Computed values

When cubic molybdenum (Mo) [No. 229] is calculated with SCAN, the G (polycrystalline average) is 129 GPa, the E (polycrystalline average) is 335 GPa, the isotropic transverse contraction ratio is 0.300, the elastic modulus C11 is 504 GPa, the elastic modulus C12 is 166 GPa and the elastic modulus C13 is 166 GPa. When it is measured, the shear modulus is 120 GPa (polycrystal, arc-cast), the Young's modulus is 324 GPa (bcc), the Poisson's ratio is 0.3 (bcc, 298 K), the C11 is 460 GPa (bcc, single crystal, 298 K) and the C12 is 179 GPa (single crystal).
We ran B3LYP on powellite (calcium molybdenum oxide) and found that its theoretical lowest direct bandgap is 5.29 eV. In the lab, CaMoO4 (I41/a) shows a band gap of 3.87 eV (powder, optical band gap).
When diamond (carbon) is calculated with HSE06+D3 (remark: without LO-TO splitting), the highest phonon wavenumber at q = 0 (without LO–TO splitting) is 1386 cm⁻¹. Experimentally, C (Fd-3m) has a highest zone-centre phonon of 1332.3 cm⁻¹ (diamond, Raman).
We ran AM05 on orthorhombic barium dibromide [No. 62] and found that its cell volume per atom is 34.0 Å3/atom. Experiment gives it a volume of 33.90 Å³/atom (diffraction).
When monoclinic cobalt diphosphide (CoP2) [No. 14] (r²SCAN-relaxed geometry) is calculated with LAK, the theoretical lowest direct bandgap is 0.65 eV. When it is measured, the band gap is 0.34 eV (powder, temperature dependence of resistivity).
We ran PBEsol on α-tungsten monoboride [No. 141] and found that its elastic modulus C33 is 610 GPa, its elastic modulus C44 is 240 GPa and its elastic modulus C66 is 270 GPa.
We ran r2SCAN on YTe3 [Cmcm] and found that its lattice constant a is 4.331 Å, its lattice constant b is 26.308 Å and its c is 4.334 Å.
When Cr2O3 [R-3c] is calculated with HSE06 (remark: in its own antiferromagnetic order), the net magnetic moment μ is 0.00 μB/atom.
We ran r2SCAN+rVV10 on KTP-type RTP and found that its elastic modulus C33 is 178 GPa, its elastic modulus C44 is 58.7 GPa and its elastic modulus C66 is 48.5 GPa.
When portlandite (hydrated lime) is calculated with revPBE+D3, the maximum phonon frequency at Γ with the non-analytical term correction is 3731 cm⁻¹.
We ran SCAN on matlockite-type BaClF [P4/nmm] and found that its lattice constant a is 4.392 Å and its c is 7.222 Å. Experimentally, it has a = 4.394 Å.
When hcp thulium [No. 194] is calculated with r2SCAN (remark: 4f moments left out), the net magnetic moment μ is 0.59 μB/atom. As measured, it has a saturation moment per atom of 7.14 μB.
When monoclinic SnGeS3 [No. 14] is calculated with r2SCAN+D3, the lattice constant a is 7.334 Å, the lattice constant b is 10.232 Å, the c is 6.837 Å and the crystallographic angle β is 105.45 degrees. In experiments on it, b = 10.22, c = 6.873 Å (on the paper's own axes).
When CuAu-I-type platinum manganese is calculated with RPBE, the E_form is -0.56 eV per atom.
When tetragonal NaInTe2 [No. 140] (structure from r2SCAN with the rVV10 vdW correction) is calculated with r2SCANh, the theoretical lowest direct bandgap is 1.62 eV.
When Sn2Ta2O7 [Fd-3m] is calculated with optB86b-vdW, the E_form is -2.38 eV per atom.